DFT results

In experiments on Si0.5Ge0.5 (alloy, amorphous), the optical gap is 1.43 eV (film, hydrogenated a-Si,Ge:H, about 50 at.% Ge, magnetron sputtered, Tauc plot). We ran SCAN on ordered Si0.5Ge0.5 (P3m1, no. 156) and found that its computed bandgap energy is 0.7 eV.
When hexagonal MnSb (↑↓↑↓ spin stacking of (0001) planes) is calculated with RPBE, the computed bandgap energy is 0.0 eV.
When HfZr2VN4 (Pmm2, no. 25) is calculated with rSCAN, the computed bandgap energy is 0.0 eV.
When MoNBr (Cmmm, no. 65) (at 6 GPa) is calculated with LDA, the computed bandgap energy is 0.0 eV.
As measured, LaHfNO2 (Pnma) has a band gap of 3.35 eV. We ran PBE on LaHfNO2 (Pmma) and found that its computed bandgap energy is 1.2 eV.
When ordered ZnS0.75Se0.25 (P3m1, no. 156) is calculated with RPBE, the computed bandgap energy is 1.5 eV.
We ran r²SCAN on Y6ScAlN8 (C2/m) and found that its computed bandgap energy is 0.6 eV.
We ran PBE0 on InTaS2Se2 (Pm, no. 6) (biaxial ε∥ = +1%, (100) plane) and found that its computed bandgap energy is 1.4 eV.
We ran r²SCAN on ordered In0.5Al0.5Te (R-3m, no. 166) and found that its computed bandgap energy is 0.0 eV.
We ran LDA on W3TaSe6Te2 (Pmm2, no. 25) and found that its computed bandgap energy is 0.0 eV.
We ran HSE06@PBE on MgZnSSe (P3m1, no. 156) (biaxial ε∥ = +1.2%, (0001) plane) and found that its computed bandgap energy is 3.0 eV.
We ran HSEsol on ordered Al0.75Ga0.25Bi (P-43m, no. 215) (biaxial ε∥ = +0.5%, (001) plane) and found that its computed bandgap energy is 0.2 eV.
Experiment gives unstrained AlP (phase not stated) a band gap of 2.5 eV (rounded value). When wurtzite AlP (under uniaxial strain of +1% in the [1-100] direction) is calculated with PBEsol, the computed bandgap energy is 1.7 eV.
When CuBiSbCl (P3m1) (at 0.5 GPa) is calculated with LDA, the computed bandgap energy is 0.5 eV.
Experiment gives CdF2 (Fm-3m) a band gap of 8.0 eV (cubic fluorite). When fluorite CdF2 is calculated with HSE06@PBE, the computed bandgap energy is 4.9 eV.
Experiment gives Cd0.5Zn0.5Se (alloy, F-43m) a band gap of 2.1 eV (experimental value quoted from Adachi's 2009 compilation). We ran HSEsol on ordered Cd0.5Zn0.5Se (P3m1, no. 156) and found that its computed bandgap energy is 1.7 eV.